Computed values

At the PBEsol level, Sc3Cu4 intermetallic (I4/mmm, #139) shows a computed band gap of 0.00 eV.
As measured, PbS (Fm-3m) has a volume of 25.98 Å³/atom (200 K, diffraction). According to r2SCAN+rVV10, PbS (I4/mmm) has a volume of 26.3 Å³/atom.
At the HSE06 level, the iron cobalt germanide Fe3Co4Ge2 (P-3m1, #164) shows a density of states within about 0.2 eV of the Fermi level of 0.175 states/eV per atom, a spin polarisation near the Fermi level of 7.93 % and a largest spin moment on one atom of 3.337 μB.
At the MACE-MPA-0 (machine-learned potential) level, the uranium rhenium boride UReB3 (P63/mmc, #194) (uniaxial [11-20] strain of +2.4%) shows an energy relative to the unstrained cell of 9.592 meV/atom and a uniaxial stress, positive in tension of 11.16 GPa.
At the PBEsol level, Fe14CoPb intermetallic (Cmmm, #65) shows a density of states within about 0.4 eV of the Fermi level of 0.912 states/eV per atom, a spin polarisation near the Fermi level of -3.87 % and a largest spin moment on one atom of 2.377 μB.
According to HSE06, the magnesium beryllium nickel sulfide Mg5BeNiS8 (Immm, #71) has a computed smallest direct gap of 1.399 eV.
According to r2SCAN+D3(BJ), CTe2 (carbon ditelluride) (Cmce, #64) (at a pressure of 4 GPa) has a density of states within about 0.2 eV of the Fermi level of 0.141 states/eV per atom.
At the HSE06 level, the hafnium tin oxide HfSn3O8 (P422, #89) shows an onset of strong absorption (10 per μm) of 4.876 eV, a reflectance at 589 nm of 11.66 %, a refractive index at 589 nm of 2.037, an extinction coefficient at 589 nm of 0.000, a refractive index at 193 nm of 2.373 and an extinction coefficient at 193 nm of 0.443.